Simulation summary

Task: estimate the r2SCAN+rVV10 result for PbSc2Te4 (C2/m).
Answer: lattice thermal conductivity along a at 300 K by the Boltzmann equation in r2SCAN 1.00 W/(m K), lattice thermal conductivity along b at 300 K by the Boltzmann equation in r2SCAN 1.67 W/(m K), lattice thermal conductivity along c at 300 K by the Boltzmann equation in r2SCAN 1.16 W/(m K), free path beyond which half of the heat is carried at 300 K by the Boltzmann equation in r2SCAN 22.4 nm, mean lattice thermal conductivity with one isotope of each element at 300 K by the Boltzmann equation in r2SCAN 1.29 W/(m K) and share of the heat-carrying phonons' scattering that is by four-phonon collisions at 300 K by the Boltzmann equation in r2SCAN 8.9 %

Q: What does r2SCAN+rVV10 give for GeS2 (Ibam)?
A: The lattice thermal conductivity along a at 300 K by the Boltzmann equation in r2SCAN is 0.85 W/(m K), the lattice thermal conductivity along b at 300 K by the Boltzmann equation in r2SCAN is 1.06 W/(m K), the lattice thermal conductivity along c at 300 K by the Boltzmann equation in r2SCAN is 18.79 W/(m K), the free path beyond which half of the heat is carried at 300 K by the Boltzmann equation in r2SCAN is 23.6 nm, the mean lattice thermal conductivity with one isotope of each element at 300 K by the Boltzmann equation in r2SCAN is 7.20 W/(m K) and the share of the heat-carrying phonons' scattering that is by four-phonon collisions at 300 K by the Boltzmann equation in r2SCAN is 21.6 %.

Q: What does DFT-r2SCAN give for polar orthorhombic ZrO2?
A: The lattice thermal conductivity along a at 300 K by the Boltzmann equation in r2SCAN is 8.21 W/(m K), the lattice thermal conductivity along b at 300 K by the Boltzmann equation in r2SCAN is 7.78 W/(m K), the lattice thermal conductivity along c at 300 K by the Boltzmann equation in r2SCAN is 9.73 W/(m K), the free path beyond which half of the heat is carried at 300 K by the Boltzmann equation in r2SCAN is 31.1 nm, the mean lattice thermal conductivity with one isotope of each element at 300 K by the Boltzmann equation in r2SCAN is 8.66 W/(m K) and the share of the heat-carrying phonons' scattering that is by four-phonon collisions at 300 K by the Boltzmann equation in r2SCAN is 3.0 %.
Measurements on ZrO2 (fluorite, Fm-3m) find a thermal conductivity of 2.1 W/(m K). Measurements on ZrO2 (phase not stated) find a thermal conductivity of 1.98 W/(m K) (ceramic).

Q: What does DFT-r2SCAN give for CuMg2AlSe4 (I-42m)?
A: The lattice thermal conductivity along a at 300 K by the Boltzmann equation in r2SCAN is 5.42 W/(m K), the lattice thermal conductivity along b at 300 K by the Boltzmann equation in r2SCAN is 5.42 W/(m K), the lattice thermal conductivity along c at 300 K by the Boltzmann equation in r2SCAN is 5.64 W/(m K), the free path beyond which half of the heat is carried at 300 K by the Boltzmann equation in r2SCAN is 96.1 nm, the mean lattice thermal conductivity with one isotope of each element at 300 K by the Boltzmann equation in r2SCAN is 5.60 W/(m K) and the share of the heat-carrying phonons' scattering that is by four-phonon collisions at 300 K by the Boltzmann equation in r2SCAN is 17.0 %.

Q: What does r2SCAN+rVV10 give for ordered CdTe0.8S0.2 (R3m)?
A: The lattice thermal conductivity along a at 300 K by the Boltzmann equation in r2SCAN is 3.17 W/(m K), the lattice thermal conductivity along b at 300 K by the Boltzmann equation in r2SCAN is 3.17 W/(m K), the lattice thermal conductivity along c at 300 K by the Boltzmann equation in r2SCAN is 2.80 W/(m K), the free path beyond which half of the heat is carried at 300 K by the Boltzmann equation in r2SCAN is 100.2 nm, the mean lattice thermal conductivity with one isotope of each element at 300 K by the Boltzmann equation in r2SCAN is 3.07 W/(m K) and the share of the heat-carrying phonons' scattering that is by four-phonon collisions at 300 K by the Boltzmann equation in r2SCAN is 35.0 %.

Q: What does DFT-r2SCAN give for BaY2O4 (Pnma)?
A: The lattice thermal conductivity along a at 300 K by the Boltzmann equation in r2SCAN is 3.97 W/(m K), the lattice thermal conductivity along b at 300 K by the Boltzmann equation in r2SCAN is 8.62 W/(m K), the lattice thermal conductivity along c at 300 K by the Boltzmann equation in r2SCAN is 3.38 W/(m K), the free path beyond which half of the heat is carried at 300 K by the Boltzmann equation in r2SCAN is 31.2 nm, the mean lattice thermal conductivity with one isotope of each element at 300 K by the Boltzmann equation in r2SCAN is 5.34 W/(m K) and the share of the heat-carrying phonons' scattering that is by four-phonon collisions at 300 K by the Boltzmann equation in r2SCAN is 5.1 %.
As measured, BaY2O4 (Pnma) has a thermal conductivity of 3.1 W/(m K) (orthorhombic, 298 K).

Q: What does DFT-r2SCAN give for BiSnSbO6 (P312)?
A: The lattice thermal conductivity along a at 300 K by the Boltzmann equation in r2SCAN is 6.51 W/(m K), the lattice thermal conductivity along b at 300 K by the Boltzmann equation in r2SCAN is 6.51 W/(m K), the lattice thermal conductivity along c at 300 K by the Boltzmann equation in r2SCAN is 5.03 W/(m K), the free path beyond which half of the heat is carried at 300 K by the Boltzmann equation in r2SCAN is 23.0 nm, the mean lattice thermal conductivity with one isotope of each element at 300 K by the Boltzmann equation in r2SCAN is 6.05 W/(m K) and the share of the heat-carrying phonons' scattering that is by four-phonon collisions at 300 K by the Boltzmann equation in r2SCAN is 8.9 %.

Task: estimate the r2SCAN+rVV10 result for ordered MgTe0.5Se0.5 (R3m).
Answer: lattice thermal conductivity along a at 300 K by the Boltzmann equation in r2SCAN 13.10 W/(m K), lattice thermal conductivity along b at 300 K by the Boltzmann equation in r2SCAN 13.10 W/(m K), lattice thermal conductivity along c at 300 K by the Boltzmann equation in r2SCAN 10.39 W/(m K), free path beyond which half of the heat is carried at 300 K by the Boltzmann equation in r2SCAN 83.0 nm, mean lattice thermal conductivity with one isotope of each element at 300 K by the Boltzmann equation in r2SCAN 12.92 W/(m K) and share of the heat-carrying phonons' scattering that is by four-phonon collisions at 300 K by the Boltzmann equation in r2SCAN 15.9 %

Q: What does DFT-r2SCAN give for CuBe2GaSe4 (I-42m)?
A: The lattice thermal conductivity along a at 300 K by the Boltzmann equation in r2SCAN is 17.75 W/(m K), the lattice thermal conductivity along b at 300 K by the Boltzmann equation in r2SCAN is 17.75 W/(m K), the lattice thermal conductivity along c at 300 K by the Boltzmann equation in r2SCAN is 15.29 W/(m K), the free path beyond which half of the heat is carried at 300 K by the Boltzmann equation in r2SCAN is 176.3 nm, the mean lattice thermal conductivity with one isotope of each element at 300 K by the Boltzmann equation in r2SCAN is 17.65 W/(m K) and the share of the heat-carrying phonons' scattering that is by four-phonon collisions at 300 K by the Boltzmann equation in r2SCAN is 9.1 %.

Task: estimate the DFT-r2SCAN result for Ga2S3 (R-3c).
Answer: lattice thermal conductivity along a at 300 K by the Boltzmann equation in r2SCAN 2.40 W/(m K), lattice thermal conductivity along b at 300 K by the Boltzmann equation in r2SCAN 2.40 W/(m K), lattice thermal conductivity along c at 300 K by the Boltzmann equation in r2SCAN 3.90 W/(m K), free path beyond which half of the heat is carried at 300 K by the Boltzmann equation in r2SCAN 22.8 nm, mean lattice thermal conductivity with one isotope of each element at 300 K by the Boltzmann equation in r2SCAN 2.91 W/(m K) and share of the heat-carrying phonons' scattering that is by four-phonon collisions at 300 K by the Boltzmann equation in r2SCAN 9.6 %

Q: What does DFT-r2SCAN give for wurtzstannite Cu2ZnSnS4?
A: The lattice thermal conductivity along a at 300 K by the Boltzmann equation in r2SCAN is 9.47 W/(m K), the lattice thermal conductivity along b at 300 K by the Boltzmann equation in r2SCAN is 8.14 W/(m K), the lattice thermal conductivity along c at 300 K by the Boltzmann equation in r2SCAN is 9.19 W/(m K), the free path beyond which half of the heat is carried at 300 K by the Boltzmann equation in r2SCAN is 191.7 nm, the mean lattice thermal conductivity with one isotope of each element at 300 K by the Boltzmann equation in r2SCAN is 9.04 W/(m K) and the share of the heat-carrying phonons' scattering that is by four-phonon collisions at 300 K by the Boltzmann equation in r2SCAN is 17.0 %.
Measurements on Cu2ZnSnS4 (I-4) find a thermal conductivity of 5.1 W/(m K) (single crystal, 295 K, 3-omega method).

Q: What does DFT-r2SCAN give for Sc7Ru2Te2 (Imm2) (remark: without scattering by electrons or spins; metallic, and in good metals electrons carry most of the heat; the lattice part leaves out scattering by electrons, so may be too high)?
A: The lattice thermal conductivity along a at 300 K by the Boltzmann equation in r2SCAN is 2.17 W/(m K), the lattice thermal conductivity along b at 300 K by the Boltzmann equation in r2SCAN is 1.66 W/(m K), the lattice thermal conductivity along c at 300 K by the Boltzmann equation in r2SCAN is 1.80 W/(m K), the mean lattice thermal conductivity with one isotope of each element at 300 K by the Boltzmann equation in r2SCAN is 1.89 W/(m K) and the lattice thermal conductivity in its best direction at 300 K by the Boltzmann equation in r2SCAN is 2.17 W/(m K).

Task: estimate the r2SCAN+rVV10 result for HgInAsSe (R3m) (remark: without scattering by electrons).
Answer: lattice thermal conductivity along a at 300 K by the Boltzmann equation in r2SCAN 1.74 W/(m K), lattice thermal conductivity along b at 300 K by the Boltzmann equation in r2SCAN 1.74 W/(m K), lattice thermal conductivity along c at 300 K by the Boltzmann equation in r2SCAN 0.98 W/(m K), mean lattice thermal conductivity with one isotope of each element at 300 K by the Boltzmann equation in r2SCAN 1.49 W/(m K) and lattice thermal conductivity in its best direction at 300 K by the Boltzmann equation in r2SCAN 1.74 W/(m K)

Task: estimate the DFT-r2SCAN result for RaZn2O3 (Immm).
Answer: lattice thermal conductivity along a at 300 K by the Boltzmann equation in r2SCAN 3.52 W/(m K), lattice thermal conductivity along b at 300 K by the Boltzmann equation in r2SCAN 3.04 W/(m K), lattice thermal conductivity along c at 300 K by the Boltzmann equation in r2SCAN 2.89 W/(m K), free path beyond which half of the heat is carried at 300 K by the Boltzmann equation in r2SCAN 13.5 nm, mean lattice thermal conductivity with one isotope of each element at 300 K by the Boltzmann equation in r2SCAN 3.16 W/(m K) and share of the heat-carrying phonons' scattering that is by four-phonon collisions at 300 K by the Boltzmann equation in r2SCAN 9.5 %

Task: estimate the DFT-r2SCAN result for orthorhombic Ba2SiO4.
Answer: lattice thermal conductivity along a at 300 K by the Boltzmann equation in r2SCAN 1.26 W/(m K), lattice thermal conductivity along b at 300 K by the Boltzmann equation in r2SCAN 1.15 W/(m K), lattice thermal conductivity along c at 300 K by the Boltzmann equation in r2SCAN 1.01 W/(m K), free path beyond which half of the heat is carried at 300 K by the Boltzmann equation in r2SCAN 9.3 nm, mean lattice thermal conductivity with one isotope of each element at 300 K by the Boltzmann equation in r2SCAN 1.15 W/(m K) and share of the heat-carrying phonons' scattering that is by four-phonon collisions at 300 K by the Boltzmann equation in r2SCAN 22.1 %

Task: estimate the DFT-r2SCAN result for Zr3SnO8 (P-43m).
Answer: lattice thermal conductivity along a at 300 K by the Boltzmann equation in r2SCAN 4.17 W/(m K), lattice thermal conductivity along b at 300 K by the Boltzmann equation in r2SCAN 4.17 W/(m K), lattice thermal conductivity along c at 300 K by the Boltzmann equation in r2SCAN 4.17 W/(m K), free path beyond which half of the heat is carried at 300 K by the Boltzmann equation in r2SCAN 6.3 nm, mean lattice thermal conductivity with one isotope of each element at 300 K by the Boltzmann equation in r2SCAN 4.19 W/(m K) and share of the heat-carrying phonons' scattering that is by four-phonon collisions at 300 K by the Boltzmann equation in r2SCAN 11.0 %